Relaxed structures from a DFT study of Re on Li's site in LiNbO3 (R3c)

They can include metastable forms and reference structures, such as a clean host or a free molecule. Learned potentials proposed many of the starting structures, and made any amorphous part.

A periodic cell (Li37Nb38O114Re, charge +2, atomic moments summing to 1.9 μB), relaxed in r2SCAN:
190
Lattice="7.7065 10.3818 4.6279 12.8441 -1.4831 -4.6279 -5.1376 11.8649 -4.6279" pbc="T T T"
Re 7.565 10.439 -9.029
O 8.367 8.991 -7.768
O 8.542 11.698 -7.779
O 6.103 10.371 -7.584
Li 10.287 8.885 -6.967
Li 5.105 8.834 -6.895
Li 7.731 13.357 -6.932
Nb 2.629 10.413 -6.273
Nb 10.319 5.946 -6.238
Nb 10.267 14.841 -6.227
Nb 7.706 10.33 -6.13
O 12.158 3.034 -5.38
O 9.295 4.584 -5.365
O 6.819 5.743 -5.368
O 11.972 5.764 -5.356
O 4.476 7.472 -5.37
O 9.597 7.487 -5.392
O 11.864 9.016 -5.377
O 1.567 9.065 -5.378
O -0.934 10.247 -5.351
O 4.276 10.176 -5.356
O 9.425 10.208 -5.379
O 1.912 11.946 -5.382
O 12.173 11.927 -5.38
O 9.279 13.447 -5.392
O 4.154 13.468 -5.371
O 6.833 14.627 -5.385
O 11.949 14.645 -5.374
O 9.581 16.368 -5.363
O 11.856 17.9 -5.378
O 6.774 8.955 -5.283
O 7.021 11.888 -5.35
Li 2.567 7.449 -4.652
Li 0.046 11.855 -4.656
Li 10.282 2.97 -4.644
Li 7.736 7.369 -4.589
Li 12.857 7.416 -4.616
Li 5.137 11.858 -4.622
Li 10.293 11.869 -4.625
Li 7.697 16.308 -4.627
Li 12.813 16.289 -4.642
Nb 10.359 -0.006 -4.017
Nb -2.449 13.386 -4.001
Nb 15.39 17.662 -3.989
Nb 7.742 4.44 -3.944
Nb 12.86 4.442 -3.919
Nb 0.025 8.908 -3.948
Nb 5.133 8.882 -3.894
Nb 10.295 8.886 -3.919
Nb 2.566 13.329 -3.943
Nb 12.842 13.344 -3.924
Nb 7.72 13.355 -3.922
Nb 10.271 17.797 -3.918
O 8.643 -0.235 -3.068
O 5.816 1.535 -3.051
O 11.013 1.495 -3.072
O 3.559 3.097 -3.064
O 8.722 3.072 -3.068
O 13.861 3.072 -3.069
O 11.179 4.255 -3.06
O 3.261 5.993 -3.054
O 8.394 5.979 -3.055
O 11.288 7.525 -3.055
O 1.002 7.551 -3.058
O -1.674 8.712 -3.073
O 8.616 8.707 -3.052
O 13.741 8.724 -3.051
O 10.97 10.434 -3.058
O 16.105 10.437 -3.053
O 0.68 10.462 -3.066
O -1.599 11.989 -3.063
O 3.562 11.989 -3.058
O 8.707 11.979 -3.066
O 13.843 11.985 -3.058
O 0.888 13.176 -3.072
O 6.038 13.167 -3.061
O 11.168 13.169 -3.061
O 16.309 13.168 -3.051
O 3.252 14.899 -3.053
O 8.397 14.893 -3.054
O 13.539 14.893 -3.066
O 6.139 16.437 -3.059
O 11.276 16.431 -3.06
O 3.464 17.622 -3.065
O 8.596 17.625 -3.057
O 13.738 17.62 -3.062
O 6.038 4.259 -3.047
O 13.534 5.982 -3.043
O 6.127 7.516 -3.028
O 3.453 8.717 -3.04
O 5.822 10.43 -3.043
O -1.872 14.868 -3.048
O 0.99 16.434 -3.049
O 16.387 16.427 -3.039
O 10.969 19.318 -3.04
Li 7.743 1.441 -2.362
Li 5.148 5.936 -2.304
Li 10.286 5.924 -2.317
Li 15.388 5.91 -2.323
Li 0.004 5.983 -2.334
Li 2.571 10.381 -2.328
Li 7.715 10.376 -2.31
Li 12.843 10.389 -2.306
Li 0.02 14.836 -2.286
Li 5.157 14.826 -2.325
Li 10.276 14.828 -2.334
Li 15.412 14.799 -2.287
Li 7.731 19.291 -2.312
Nb 5.176 3.003 -1.658
Nb 0.077 3.085 -1.718
Nb 17.877 7.402 -1.7
Nb 2.593 16.275 -1.654
Nb 5.141 20.742 -1.655
Nb 10.291 2.948 -1.625
Nb 2.569 7.417 -1.605
Nb 7.708 7.415 -1.609
Nb 12.857 7.416 -1.601
Nb -0.005 11.862 -1.624
Nb 5.142 11.873 -1.615
Nb 10.275 11.86 -1.617
Nb 15.416 11.855 -1.606
Nb 7.711 16.326 -1.614
Nb 12.862 16.315 -1.626
O 4.111 1.578 -0.772
O 1.686 2.807 -0.767
O 1.57 6.046 -0.751
O 17.305 8.954 -0.78
O 9.281 10.497 -0.754
O 6.818 11.693 -0.751
O 9.599 13.412 -0.752
O 9.395 16.151 -0.751
O 1.874 17.89 -0.768
O 7.033 17.881 -0.755
O 4.12 19.412 -0.755
O 1.704 0.041 -0.734
O 6.805 2.795 -0.737
O 4.454 4.492 -0.734
O 9.615 4.488 -0.736
O 6.714 6.048 -0.73
O 11.861 6.056 -0.73
O 4.244 7.233 -0.725
O 9.391 7.224 -0.74
O 14.54 7.238 -0.742
O 12.156 8.949 -0.725
O 1.885 8.958 -0.738
O 7.03 8.957 -0.749
O 4.143 10.512 -0.741
O 14.415 10.503 -0.735
O 1.681 11.695 -0.739
O 11.949 11.68 -0.739
O 17.085 11.687 -0.724
O 4.458 13.422 -0.747
O 14.735 13.408 -0.744
O 11.862 14.942 -0.745
O 1.585 14.967 -0.744
O 6.713 14.969 -0.743
O 4.242 16.165 -0.738
O 1.655 20.706 -0.721
Li 7.712 13.352 -0.059
Li 2.57 4.484 0
Li 7.716 4.455 -0.014
Li 5.151 8.912 -0.046
Li 10.259 8.899 -0.022
Li 15.43 8.918 0.022
Li 12.857 13.327 -0.022
Li 2.578 13.366 0.005
Li 5.182 17.811 -0.008
Nb 5.143 5.929 0.702
Nb 10.277 5.92 0.687
Nb 2.545 10.419 0.673
Nb 7.708 10.397 0.692
Nb 12.839 10.372 0.703
Nb 5.133 14.842 0.697
Nb 10.33 14.852 0.655
O 6.03 10.2 1.549
O 8.411 11.943 1.535
O 8.599 14.689 1.537
O 3.463 5.737 1.575
O 5.838 7.47 1.591
O 10.944 7.476 1.601
O 3.549 9.009 1.559
O 8.69 9.021 1.559
O 13.84 9.028 1.576
O 11.152 10.215 1.596
O 6.136 13.485 1.562
O 5.816 16.389 1.572
Li 7.727 7.414 2.244
Li 10.274 11.891 2.228
Li 5.161 11.875 2.251
O 6.766 11.964 3.743

A periodic cell (Li37Nb38O114Re), relaxed in r2SCAN with forces of up to 0.13 eV/Å left:
190
Lattice="7.7065 10.3818 4.6279 12.8441 -1.4831 -4.6279 -5.1376 11.8649 -4.6279" pbc="T T T"
Re 7.715 10.389 -8.888
O 8.602 9.028 -7.545
O 6.095 10.3 -7.543
O 8.45 11.836 -7.543
Li 5.072 8.823 -6.881
Li 10.394 8.882 -6.882
Li 7.681 13.459 -6.879
Nb 10.229 5.974 -6.274
Nb 2.637 10.421 -6.272
Nb 10.284 14.77 -6.273
Nb 7.715 10.388 -6.095
O 12.146 3.014 -5.373
O 9.277 4.587 -5.381
O 6.831 5.754 -5.365
O 11.944 5.75 -5.391
O 4.484 7.478 -5.372
O 1.583 9.046 -5.39
O 11.851 9.046 -5.373
O -0.887 10.24 -5.373
O 1.908 11.935 -5.378
O 12.169 11.939 -5.366
O 4.147 13.469 -5.364
O 6.811 14.643 -5.373
O 11.96 14.642 -5.382
O 9.62 16.37 -5.391
O 11.889 17.913 -5.373
O 9.622 7.51 -5.332
O 4.269 10.178 -5.331
O 9.408 10.277 -5.25
O 6.967 11.911 -5.251
O 9.256 13.479 -5.332
O 6.771 8.978 -5.25
Li 10.265 2.964 -4.635
Li 7.743 7.393 -4.588
Li 12.824 7.414 -4.648
Li 2.585 7.453 -4.649
Li 0.01 11.892 -4.635
Li 5.108 11.864 -4.588
Li 10.297 11.91 -4.59
Li 7.738 16.3 -4.648
Li 12.871 16.311 -4.636
Nb 10.442 -0.076 -3.986
Nb -2.709 13.26 -3.984
Nb 15.415 17.977 -3.984
Nb 7.713 4.443 -3.925
Nb 12.828 4.484 -3.948
Nb 0.047 8.912 -3.95
Nb 5.155 8.889 -3.892
Nb 10.288 8.922 -3.892
Nb 2.568 13.363 -3.926
Nb 7.697 13.353 -3.893
Nb 12.865 13.358 -3.925
Nb 10.271 17.767 -3.949
O 8.68 -0.258 -3.058
O 10.991 1.484 -3.051
O 3.573 3.098 -3.055
O 8.717 3.068 -3.066
O 13.811 3.128 -3.052
O 11.159 4.261 -3.062
O 13.525 6.013 -3.064
O 1.021 7.544 -3.064
O -1.621 8.739 -3.053
O 16.101 10.445 -3.056
O 0.687 10.468 -3.06
O -1.631 12.003 -3.055
O 3.564 11.996 -3.051
O 0.878 13.18 -3.066
O 11.182 13.181 -3.051
O -1.987 14.876 -3.059
O 13.552 14.914 -3.065
O 11.301 16.434 -3.062
O 16.452 16.547 -3.06
O 3.473 17.622 -3.055
O 8.6 17.607 -3.064
O 13.788 17.678 -3.052
O 10.956 19.297 -3.051
O 5.833 1.539 -3.032
O 6.045 4.265 -3.047
O 3.276 5.994 -3.048
O 8.4 5.988 -3.05
O 6.128 7.509 -3.012
O 11.289 7.548 -3.038
O 3.464 8.713 -3.04
O 8.618 8.722 -3.018
O 13.741 8.742 -3.048
O 5.818 10.435 -3.018
O 10.999 10.453 -3.012
O 8.704 12.008 -3.018
O 13.853 12.002 -3.048
O 6.016 13.201 -3.013
O 16.322 13.18 -3.033
O 3.248 14.897 -3.046
O 8.388 14.907 -3.039
O 0.995 16.447 -3.033
O 6.129 16.43 -3.048
Li 7.754 1.436 -2.372
Li -0.053 14.831 -2.353
Li 15.448 14.895 -2.351
Li 5.155 5.913 -2.294
Li 10.287 5.937 -2.331
Li 15.385 5.894 -2.319
Li -0.01 5.995 -2.319
Li 2.575 10.388 -2.331
Li 7.715 10.388 -2.292
Li 12.87 10.408 -2.294
Li 5.121 14.843 -2.295
Li 10.284 14.841 -2.332
Li 7.773 19.275 -2.318
Nb 0.044 3.057 -1.704
Nb 17.902 7.409 -1.706
Nb 5.202 20.698 -1.704
Nb 5.131 2.942 -1.59
Nb 10.277 2.944 -1.633
Nb 2.574 7.419 -1.607
Nb 7.708 7.404 -1.599
Nb 12.858 7.418 -1.607
Nb -0.011 11.89 -1.634
Nb 5.134 11.883 -1.603
Nb 10.302 11.875 -1.602
Nb 15.457 11.871 -1.593
Nb 2.561 16.35 -1.592
Nb 7.716 16.326 -1.607
Nb 12.88 16.328 -1.634
O 1.684 2.775 -0.784
O 1.578 6.045 -0.752
O 14.546 7.245 -0.752
O 17.327 8.971 -0.784
O 7.023 17.875 -0.752
O 4.139 19.421 -0.783
O 4.116 1.607 -0.724
O 6.811 2.799 -0.721
O 4.463 4.509 -0.733
O 9.602 4.494 -0.738
O 6.728 6.041 -0.72
O 11.87 6.049 -0.737
O 4.251 7.244 -0.728
O 9.397 7.224 -0.739
O 1.88 8.96 -0.738
O 7.033 8.957 -0.746
O 12.172 8.961 -0.727
O 4.134 10.513 -0.74
O 9.295 10.514 -0.747
O 14.435 10.511 -0.731
O 1.667 11.701 -0.738
O 6.817 11.695 -0.746
O 11.974 11.709 -0.72
O 17.12 11.661 -0.723
O 4.445 13.416 -0.72
O 9.614 13.428 -0.739
O 14.743 13.4 -0.724
O 1.593 14.967 -0.724
O 6.725 14.961 -0.727
O 11.876 14.97 -0.737
O 4.25 16.147 -0.733
O 9.397 16.157 -0.738
O 1.911 17.897 -0.725
Li 2.569 4.419 0.027
Li 7.706 4.442 0.016
Li 5.149 8.917 -0.042
Li 10.273 8.902 -0.042
Li 15.461 8.916 0.028
Li 7.724 13.347 -0.042
Li 2.57 13.369 0.014
Li 12.872 13.353 0.017
Li 5.12 17.831 0.028
Nb 5.135 5.926 0.697
Nb 10.273 5.891 0.673
Nb 2.542 10.419 0.672
Nb 7.716 10.389 0.694
Nb 12.87 10.384 0.698
Nb 5.141 14.853 0.697
Nb 10.33 14.852 0.673
O 8.709 9.01 1.531
O 6.025 10.219 1.531
O 8.414 11.938 1.532
O 3.469 5.752 1.567
O 5.838 7.481 1.576
O 10.985 7.462 1.563
O 3.548 9.02 1.561
O 13.854 9.03 1.569
O 11.172 10.218 1.579
O 6.136 13.468 1.577
O 8.614 14.683 1.561
O 5.824 16.384 1.567
Li 7.729 7.42 2.275
Li 5.14 11.862 2.269
Li 10.28 11.882 2.273
O 6.828 8.877 3.828
O 9.466 10.374 3.829
O 6.853 11.914 3.829

A periodic cell (Li37Nb38O114Re, charge +6), relaxed in r2SCAN:
190
Lattice="7.7065 10.3818 4.6279 12.8441 -1.4831 -4.6279 -5.1376 11.8649 -4.6279" pbc="T T T"
Re 7.706 10.38 -9.17
O 8.31 9.037 -7.841
O 6.241 10.528 -7.841
O 8.566 11.575 -7.841
Li 5.113 8.901 -6.961
Li 10.283 8.874 -6.961
Li 7.721 13.364 -6.961
Nb 10.308 5.936 -6.23
Nb 2.557 10.348 -6.23
Nb 10.253 14.855 -6.23
Nb 7.706 10.38 -6.122
O 12.164 2.971 -5.371
O 9.278 4.57 -5.369
O 6.821 5.746 -5.382
O 11.958 5.736 -5.364
O 4.464 7.487 -5.398
O 9.581 7.488 -5.413
O 1.559 9.02 -5.363
O 6.725 8.989 -5.388
O 11.833 9.019 -5.397
O -0.939 10.224 -5.371
O 4.263 10.204 -5.412
O 9.401 10.226 -5.388
O 1.887 11.924 -5.369
O 6.992 11.925 -5.388
O 12.162 11.931 -5.383
O 9.274 13.45 -5.413
O 4.133 13.464 -5.385
O 6.821 14.634 -5.398
O 11.952 14.648 -5.369
O 9.602 16.385 -5.364
O 11.892 17.946 -5.371
Li 10.297 3.003 -4.697
Li 0.021 11.824 -4.696
Li 12.798 16.312 -4.696
Li 2.559 7.435 -4.634
Li 7.713 7.399 -4.617
Li 12.83 7.395 -4.634
Li 5.12 11.864 -4.62
Li 10.283 11.877 -4.617
Li 7.728 16.31 -4.635
Nb 10.054 0.112 -4.032
Nb 7.757 4.444 -3.953
Nb 2.539 13.304 -3.951
Nb 12.82 13.392 -3.952
Nb -2.36 13.481 -4.031
Nb 15.423 17.548 -4.032
Nb 12.852 4.428 -3.929
Nb -0.022 8.899 -3.93
Nb 5.117 8.895 -3.924
Nb 10.286 8.881 -3.924
Nb 7.713 13.365 -3.924
Nb 10.286 17.813 -3.929
O 5.789 1.534 -3.065
O 10.987 1.482 -3.085
O 3.553 3.108 -3.075
O 8.701 3.054 -3.085
O 13.883 3.063 -3.079
O 11.166 4.227 -3.083
O 6.026 4.268 -3.066
O 3.266 6.014 -3.073
O 8.392 5.974 -3.059
O 13.507 5.969 -3.06
O 6.132 7.545 -3.07
O 11.269 7.52 -3.067
O 0.985 7.563 -3.059
O -1.72 8.69 -3.079
O 3.447 8.726 -3.066
O 8.6 8.71 -3.074
O 13.707 8.719 -3.073
O 5.814 10.441 -3.074
O 10.948 10.435 -3.071
O 16.08 10.421 -3.076
O 0.647 10.46 -3.084
O -1.64 11.988 -3.084
O 3.548 11.99 -3.059
O 8.705 11.989 -3.075
O 13.839 11.982 -3.067
O 16.325 13.144 -3.065
O 0.865 13.182 -3.085
O 6.037 13.161 -3.07
O 11.178 13.178 -3.059
O 3.253 14.891 -3.067
O 8.402 14.896 -3.067
O 13.553 14.904 -3.085
O 6.144 16.408 -3.073
O 1.003 16.463 -3.065
O 11.304 16.454 -3.083
O 3.483 17.613 -3.075
O 8.625 17.61 -3.06
O 13.77 17.669 -3.085
O 10.954 19.388 -3.079
O 8.539 -0.119 -3.042
O -1.804 14.908 -3.043
O 16.382 16.353 -3.043
Li 10.29 5.914 -2.384
Li 2.545 10.375 -2.383
Li 10.282 14.852 -2.383
Li 7.648 1.511 -2.274
Li 15.313 5.882 -2.339
Li 0.006 6.041 -2.339
Li 5.16 5.984 -2.321
Li 7.706 10.38 -2.339
Li 12.786 10.373 -2.321
Li 5.172 14.783 -2.321
Li 15.416 14.761 -2.279
Li 0.056 14.868 -2.278
Li 7.797 19.218 -2.339
Nb 0.145 3.177 -1.851
Nb 17.724 7.433 -1.851
Nb 5.249 20.529 -1.851
Nb 10.303 2.885 -1.671
Nb 5.18 3.056 -1.696
Nb -0.085 11.879 -1.67
Nb 15.311 11.853 -1.696
Nb 2.627 16.23 -1.696
Nb 12.898 16.377 -1.67
Nb 2.563 7.423 -1.617
Nb 7.712 7.417 -1.627
Nb 12.837 7.403 -1.616
Nb 5.137 11.855 -1.628
Nb 10.268 11.867 -1.628
Nb 7.717 16.312 -1.617
O 4.107 1.572 -0.805
O 6.789 2.778 -0.759
O 9.575 4.461 -0.772
O 11.851 6.024 -0.764
O 1.556 6.053 -0.768
O 6.694 6.067 -0.752
O 14.528 7.218 -0.768
O 1.861 8.967 -0.762
O 7.032 8.96 -0.756
O 9.272 10.507 -0.757
O 1.646 11.721 -0.774
O 6.813 11.675 -0.755
O 11.947 11.66 -0.752
O 17.133 11.667 -0.805
O 4.477 13.413 -0.751
O 14.748 13.388 -0.76
O 1.58 14.975 -0.76
O 11.897 14.958 -0.773
O 9.405 16.149 -0.763
O 1.878 17.9 -0.806
O 7.034 17.87 -0.768
O 1.656 2.745 -0.736
O 4.445 4.504 -0.73
O 4.232 7.246 -0.733
O 9.384 7.215 -0.749
O 12.157 8.938 -0.732
O 17.343 8.959 -0.737
O 4.126 10.509 -0.748
O 14.425 10.493 -0.731
O 9.607 13.416 -0.748
O 6.729 14.956 -0.732
O 4.248 16.143 -0.731
O 4.118 19.436 -0.737
Li 5.147 8.921 -0.169
Li 10.248 8.894 -0.169
Li 7.722 13.326 -0.169
Li 7.655 4.443 -0.056
Li 12.874 13.306 -0.058
Li 2.588 13.393 -0.056
Li 2.562 4.534 -0.012
Li 15.34 8.848 -0.012
Li 5.215 17.757 -0.012
Nb 10.243 5.766 0.571
Nb 2.441 10.49 0.571
Nb 10.433 14.884 0.571
Nb 5.137 5.946 0.697
Nb 7.705 10.38 0.667
Nb 12.83 10.372 0.697
Nb 5.15 14.821 0.697
O 11.017 7.39 1.548
O 3.461 9.009 1.548
O 8.64 14.743 1.548
O 3.466 5.758 1.58
O 5.83 7.505 1.606
O 8.694 9.007 1.558
O 13.829 9.021 1.58
O 6.022 10.212 1.558
O 11.134 10.193 1.606
O 8.402 11.923 1.558
O 6.154 13.443 1.606
O 5.822 16.364 1.579
Li 7.71 7.362 2.132
Li 5.089 11.885 2.132
Li 10.318 11.893 2.132
O 6.905 8.995 3.886
O 9.307 10.379 3.887
O 6.907 11.766 3.886

A periodic cell (Li37Nb38O114Re, charge +1, atomic moments summing to 1 μB), relaxed in r2SCAN:
190
Lattice="7.7065 10.3818 4.6279 12.8441 -1.4831 -4.6279 -5.1376 11.8649 -4.6279" pbc="T T T"
Re 7.712 10.52 -8.942
O 8.449 8.999 -7.75
O 6.118 10.357 -7.576
O 8.481 11.821 -7.534
Li 5.102 8.826 -6.91
Li 10.301 8.879 -6.931
Li 7.695 13.444 -6.859
Nb 2.637 10.401 -6.269
Nb 10.301 14.764 -6.256
Nb 10.32 5.942 -6.225
Nb 7.672 10.371 -6.104
O 12.162 3.044 -5.377
O 9.308 4.583 -5.365
O 6.834 5.738 -5.365
O 11.985 5.774 -5.36
O 4.476 7.457 -5.36
O 9.604 7.484 -5.375
O 1.58 9.049 -5.372
O 11.849 9.02 -5.378
O -0.899 10.233 -5.358
O 1.919 11.933 -5.371
O 12.17 11.927 -5.368
O 4.157 13.47 -5.357
O 6.823 14.628 -5.362
O 11.978 14.628 -5.377
O 9.639 16.36 -5.379
O 11.913 17.918 -5.353
O 6.753 8.946 -5.279
O 4.275 10.17 -5.338
O 9.392 10.207 -5.337
O 9.265 13.463 -5.335
O 6.966 11.881 -5.249
Li 10.286 2.975 -4.627
Li 2.576 7.447 -4.636
Li 7.74 7.375 -4.588
Li 12.86 7.431 -4.614
Li 0.01 11.881 -4.636
Li 5.106 11.857 -4.581
Li 10.285 11.868 -4.618
Li 7.745 16.298 -4.645
Li 12.84 16.282 -4.637
Nb 10.404 -0.016 -3.985
Nb -2.669 13.284 -3.995
Nb 15.419 17.706 -3.974
Nb 7.722 4.441 -3.917
Nb 12.866 4.458 -3.911
Nb 0.035 8.905 -3.94
Nb 5.149 8.877 -3.887
Nb 10.29 8.893 -3.909
Nb 2.56 13.335 -3.935
Nb 12.859 13.34 -3.918
Nb 7.711 13.354 -3.887
Nb 10.281 17.764 -3.94
O 11.012 1.514 -3.05
O 8.732 3.071 -3.058
O -1.661 8.71 -3.07
O 0.678 10.461 -3.056
O -1.648 11.993 -3.061
O 0.882 13.17 -3.064
O 11.181 13.171 -3.05
O -1.96 14.886 -3.064
O 13.554 14.89 -3.059
O 11.302 16.421 -3.055
O 3.486 17.615 -3.058
O 8.611 17.606 -3.059
O 8.677 -0.237 -3.049
O 5.83 1.538 -3.036
O 3.575 3.094 -3.047
O 13.83 3.098 -3.034
O 6.053 4.261 -3.042
O 11.184 4.269 -3.049
O 3.278 5.987 -3.039
O 8.405 5.986 -3.049
O 13.552 5.997 -3.045
O 1.014 7.549 -3.046
O 6.13 7.506 -3.012
O 11.293 7.532 -3.048
O 3.461 8.708 -3.034
O 8.614 8.71 -3.038
O 13.749 8.727 -3.044
O 5.816 10.425 -3.017
O 10.978 10.436 -3.044
O 16.115 10.443 -3.049
O 3.566 11.994 -3.045
O 8.709 11.988 -3.032
O 13.858 11.986 -3.047
O 6.029 13.187 -3.014
O 16.322 13.176 -3.034
O 3.252 14.896 -3.038
O 8.404 14.896 -3.031
O 1.001 16.442 -3.035
O 6.147 16.429 -3.048
O 16.405 16.442 -3.041
O 13.77 17.621 -3.047
O 10.968 19.301 -3.043
Li -0.047 14.823 -2.351
Li 7.75 1.446 -2.347
Li 5.165 5.912 -2.284
Li 10.293 5.935 -2.321
Li 15.421 5.907 -2.301
Li 0.015 5.989 -2.323
Li 2.571 10.383 -2.313
Li 7.717 10.377 -2.295
Li 12.862 10.388 -2.303
Li 5.148 14.834 -2.301
Li 10.289 14.829 -2.327
Li 15.426 14.81 -2.276
Li 7.769 19.276 -2.314
Nb 0.075 3.096 -1.718
Nb 17.968 7.41 -1.654
Nb 5.187 20.694 -1.686
Nb 10.285 2.949 -1.621
Nb 5.143 2.951 -1.591
Nb 2.583 7.415 -1.594
Nb 7.717 7.409 -1.598
Nb 12.871 7.415 -1.602
Nb -0.01 11.867 -1.621
Nb 5.144 11.875 -1.598
Nb 10.3 11.865 -1.607
Nb 15.446 11.856 -1.594
Nb 2.587 16.283 -1.639
Nb 7.728 16.321 -1.603
Nb 12.872 16.313 -1.62
O 1.698 2.811 -0.785
O 17.35 8.972 -0.767
O 1.898 17.91 -0.761
O 7.041 17.875 -0.751
O 4.149 19.397 -0.768
O 4.134 1.611 -0.717
O 6.825 2.794 -0.724
O 4.48 4.512 -0.726
O 9.611 4.496 -0.733
O 1.591 6.04 -0.737
O 6.733 6.048 -0.714
O 11.878 6.046 -0.735
O 4.26 7.247 -0.711
O 9.405 7.224 -0.738
O 14.554 7.235 -0.74
O 1.899 8.953 -0.719
O 7.041 8.958 -0.742
O 12.178 8.952 -0.728
O 4.142 10.511 -0.727
O 9.301 10.501 -0.746
O 14.442 10.499 -0.727
O 1.661 11.686 -0.728
O 6.821 11.69 -0.738
O 11.975 11.688 -0.732
O 17.116 11.68 -0.716
O 4.455 13.418 -0.722
O 9.615 13.412 -0.739
O 14.754 13.402 -0.731
O 11.876 14.938 -0.734
O 1.605 14.964 -0.724
O 6.723 14.967 -0.729
O 4.249 16.159 -0.729
O 9.409 16.151 -0.738
O 1.722 20.774 -0.678
Li 7.724 13.347 -0.051
Li 2.599 4.431 0.034
Li 7.714 4.448 -0.004
Li 5.163 8.919 -0.012
Li 10.283 8.897 -0.034
Li 15.469 8.904 0.027
Li 2.576 13.348 0.019
Li 12.881 13.332 0.015
Li 5.188 17.805 0.003
Nb 5.147 5.938 0.71
Nb 10.291 5.897 0.677
Nb 2.57 10.399 0.699
Nb 7.734 10.39 0.699
Nb 12.87 10.376 0.705
Nb 5.14 14.844 0.703
Nb 10.348 14.847 0.669
O 8.713 9.001 1.542
O 8.42 11.943 1.538
O 8.61 14.694 1.54
O 3.482 5.751 1.582
O 5.862 7.481 1.602
O 10.986 7.465 1.573
O 3.578 9.031 1.601
O 13.862 9.024 1.577
O 6.054 10.208 1.559
O 11.181 10.204 1.583
O 6.143 13.478 1.574
O 5.829 16.388 1.575
Li 7.759 7.403 2.246
Li 5.165 11.865 2.272
Li 10.288 11.867 2.269
O 9.477 10.415 3.797
O 6.817 11.971 3.794
